Calculated properties

Formula & Space group & System & observed & Method & Remark & Result \\
\hline
PbHg$_3$S$_3$Te & Pmn2$_1$, no. 31 & - & - & DFT (r2SCAN) & - & calculated VBM–CBM gap 0.9 eV \\
ordered AlAs$_{0.8}$Sb$_{0.2}$ & I-4, no. 82 & - & - & DFT (PBEsol) & - & hole eff. mass (directional harmonic avg.) 0.223 m0; Hill-averaged shear modulus G$_H$ 36.96 GPa; VRH Young's modulus 93.82 GPa; single-crystal elastic constant C11 109.4 GPa; single-crystal elastic constant C12 42.79 GPa \\
Cs2NiO2 & I4/mmm & - & - & r2SCAN50 & - & largest atomic spin magnetic moment 1.684 μB \\
BaAl2Se2Te2 & Cccm & - & - & DFT (r2SCAN) & - & atomic volume 33 Å^3/atom \\
Al$_3$GaN$_3$P & Amm2, no. 38 & 3 GPa & - & DFT (PBEsol) & without LO-TO splitting & highest phonon wavenumber at q = 0 (without LO–TO splitting) 615 cm^-1 \\
RhAgCaH$_6$ & F-43m, no. 216 & uniaxial strain ε = -1.5% along [001] & - & DFT (PBEsol) & - & lowest ω$_{opt}$(Γ) (< 0 if imaginary) -140.2 cm^-1; mean high-frequency relative permittivity 5.981; zero-frequency electronic refractive index (directional average) 2.446; optical anisotropy Δn (n$_e$ − n$_o$) -0.010 \\
GaIrRuV & F-43m, no. 216 & - & - & hybrid DFT (HSE06) & - & atomic volume 13 Å^3/atom \\
post-perovskite magnesium metasilicate & - & - & MgSiO3 (Pbca): electronic permittivity 2.76 (along a, 60 K, polarised infrared reflectance); MgSiO3 (clinoenstatite): refractive index 1.654 (at 589 nm, single listed index) & r2SCAN+D4 & - & lowest ω$_{opt}$(Γ) (< 0 if imaginary) 212.4 cm^-1; mean high-frequency relative permittivity 3.177; zero-frequency electronic refractive index (directional average) 1.782 \\
Cu$_5$Ag & P4/mmm, no. 123 & uniaxial strain ε = +0.75% along [110] & - & EAM (force field) & without LO-TO splitting & highest phonon wavenumber at q = 0 (without LO–TO splitting) 253 cm^-1 \\
W$_2$Ti & Fd-3m, no. 227 & - & - & DFT (PBEsol) & - & λ$_{ep}$ 0.225; electron MFP at room temperature 14.74 nm \\
IrRh2Al4 & Cmmm & - & - & DFT (PBEsol) & - & atomic volume 15 Å^3/atom \\
CaLaNi2As2 & P-3m1 & - & - & hybrid DFT (HSE06) & doubtful: it includes the strain energy of another functional's geometry & ΔE$_f$ -1.1 eV atom⁻¹ \\